Compound & Space group & Functional & Calculated bandgap energy [eV] & experiment \\
\hline
In2ThN2 & P3m1 & HSE & 0.55 & - \\
rhombohedral FeLaO₃ & - & r²SCAN+U & 2.76 & - \\
Cu₃Ba₄O₇ & #131 & r²SCAN+U & 0.78 & - \\
ZrLu₄N₄ & #12 & r²SCAN & 0.00 & - \\
Sn₇TiO₁₆ & #69 & HSE & 3.47 & - \\
TiSi₃₉C₄₀ & #6 & OFR2 & 2.13 & - \\
Cd₂Tl₆Br₃Cl₇ & #8 & G0W0 with spin-orbit coupling & 4.16 & - \\
Sn₂CdBeAs₄ & #121 & r²SCAN+rVV10 & 0.33 & - \\
LaMnSi & P4/nmm & HSE & 0.00 & - \\
Al₄Sb₂Te₂Se & #36 & HSE & 2.45 & - \\
Ti₂ZnO₄F₂ & #5 & r²SCAN & 3.34 & - \\
NiLaO₂ & #123 & r²SCAN & 0.00 & - \\
GaAgO₂ & #115 & HSE & 1.72 & GaAgO2 (R-3m): optical gap 2.38 eV (optical onset) \\
V₃SnPb₂SrTlO₁₂ & #2 & r²SCAN & 2.37 & - \\
Ta₃LaN₆ & #11 & r²SCAN & 0.99 & - \\
Cu₃Lu₃Sb₄ & #220 & HSE & 0.73 & - \\
InAuO₂ & #12 & r²SCAN & 0.11 & - \\
Ca2ScAlO5 & Ima2 & HSE & 5.18 & - \\
TcIn₂₃Sc₇MgS₄₈ & #146 & HSE & 1.96 & - \\
TlGeAsO₆ & #163 & HSE & 2.50 & - \\
W₂HfO₈ & #12 & HSE & 4.88 & - \\
NaAgCl2 & R-3m & an optimally tuned hybrid with spin-orbit coupling & 5.76 & - \\
Sn₄CrO₁₁ & #2 & HSE & 3.14 & - \\
Li4Ca3Si2N6 & P-1 & HSE & 4.00 & - \\
AlGaCsAsTe₂ & #17 & HSE06+D3 & 1.66 & - \\
In3AlO6 & Ia-3 & HSE & 3.09 & - \\
Sn3Ge20 & Pm-3n & r²SCAN+rVV10 & 1.37 & - \\
Sc5Se6 & C2/m & r²SCAN & 0.00 & - \\
Sc₄KAs₃Te₂ & #194 & r²SCAN & 0.00 & - \\
Zn₂Cu₂Ni₃Ta₃Cs₆As₁₀ & #115 & r²SCAN & 0.00 & - \\
K8Mg7InOF23 & P4mm & HSE & 6.03 & - \\
BSe & #160 & vdW-DF-cx & 1.67 & - \\